crystal	symmetry	case	expt.	functional	remark	result
InGa4NAs4	Cm	-	-	PET-OMAD-S (machine-learned potential)	-	formation energy -0.20 eV per atom
CrB-type AlZr	-	Na_Zr defect, 1 in 12	-	GGA-PBEsol	-	density of states within about 0.4 eV of the Fermi level 0.765 states/eV per atom
F₆InZn	R3̄	(112̄0) surface, 10.5 Å film	-	r²SCAN	-	density of states within about 0.2 eV of the Fermi level 0.787 states/eV per atom
SrAl3Si	I4mm	neutral Sr vacancy, 45-atom cell	-	GGA-PBEsol	-	density of states within about 0.4 eV of the Fermi level 0.355 states/eV per atom
FHOZn	Pnma	Al_Zn defect, 1 in 8	undoped FHOZn (Pna21): optical gap 3.25 eV (298 K, indirect transition assumed, UV-Vis Tauc plot)	GGA-PBEsol	-	calculated widest gap near the Fermi level 2.449 eV; calculated gap between filled and empty levels 0.000 eV
Au₂Zn₃	P3̄m1	(0001) surface, 10.6 Å film	-	r²SCAN	-	surface energy 1.03 J/m²
MgO₅Zn₄	Immm	-	Zn0.8Mg0.2O (alloy, wurtzite, P63mc): optical gap 3.75 eV (film, 300 K, nominal composition, Mg fraction 0.1725 by EDX, Tauc plot of absorption)	HSE	-	calculated widest gap near the Fermi level 3.130 eV; calculated gap between filled and empty levels 3.130 eV
GeIn₂O₆Zn	R3	Mg_In defect (site 1 of 2), 1 in 8	-	r²SCAN+D3(BJ)-ATM	-	net spin moment of the cell 1 μB; largest spin moment on one atom 0.062 μB
GdLa₂O₃	P3̄m1	(101̄0) surface, 12.2 Å film	-	r²SCAN	-	net magnetic moment 1.20 μB per atom
Hf4Pd	I4/mmm	(110) surface, 6.8 Å film	-	BLYP	doubtful: it includes the strain energy of another functional's geometry	surface energy 1.40 J/m²
CaO₄Ti₂	Cmcm	-	-	SevenNet-l3i5 (machine-learned potential)	-	bulk modulus 175 GPa
IrCoGe2	Fm-3m	-	-	PET-OMat-S (machine-learned potential)	-	longitudinal speed of sound in a polycrystal 3.984 km/s; transverse speed of sound in a polycrystal 1.300 km/s; elastic Debye temperature 182.4 K
H2CuSe2O6	P21/c	Ag substituting for Cu, 1 in 4	-	LC-ωPBE	not the ground state	largest spin moment on one atom 0.771 μB
L12 Ni3Ge	Pm-3m	Au substituting for Ni, 16.7% Au	-	r²SCAN	-	mean distance from the doped site to its 12 nearest neighbours 2.580 Å; change in volume per atom 9.986 %
Sn6As2Se3S	P-1	neutral As vacancy, 36-atom cell, from the pure elements	-	r²SCAN	-	formation energy 0.37 eV
ZnAl₂Se₄ (zinc aluminum selenide)	I4₁/amd	P_Se defect, 1 in 32	undoped ZnAl2Se4 (I-4): band gap 3.52 eV (13 K, optical energy gap)	HSE	-	calculated widest gap near the Fermi level 2.214 eV; calculated gap between filled and empty levels 0.000 eV
AlZr₅	P6̄2m	-	-	PET-OMAD-S (machine-learned potential)	-	shear modulus (Hill average) 45.33 GPa; Young's modulus (Hill average) 117.4 GPa; elastic constant C11 153.2 GPa; elastic constant C12 59.32 GPa; elastic constant C13 67.00 GPa; elastic constant C33 166.0 GPa
GeRh₂Zn	P4/mmm	-	-	PBEsol+DMFT	-	largest lasting moment of a d shell in the paramagnet 0.040 μB; largest instantaneous moment of a d shell 1.129 μB; mass enhancement of the quasiparticles 1.090
ScZr3Ru4	R-3m	-	-	GGA-PBEsol	-	density of states within about 0.4 eV of the Fermi level 0.317 states/eV per atom
InNiO₃	R3c	(112̄0) surface, 7.8 Å film	-	HSE	-	largest spin moment on one atom 1.100 μB
Zr4Cu3	I4/mmm	-	-	r²SCAN	-	formation energy -0.13 eV per atom
Hf₂S₄Se₂Sn	P3̄m1	Te_Se defect, 1 in 8	-	HSE06+D3(BJ)	-	substitution energy 0.78 eV
B₂Co₃Mn	Fmm2	-	-	GGA-PBEsol	-	lowest optical phonon at the zone centre (negative if imaginary) 182.8 cm⁻¹
CGeLaZn₂	Cmcm	-	-	r²SCAN	-	density 6.711 g/cm³; mean distance to the nearest neighbour 2.243 Å; lattice constant a 3.950 Å; lattice constant b 12.16 Å; lattice constant c 7.300 Å; mean distance from C to its 2 nearest neighbours 1.965 Å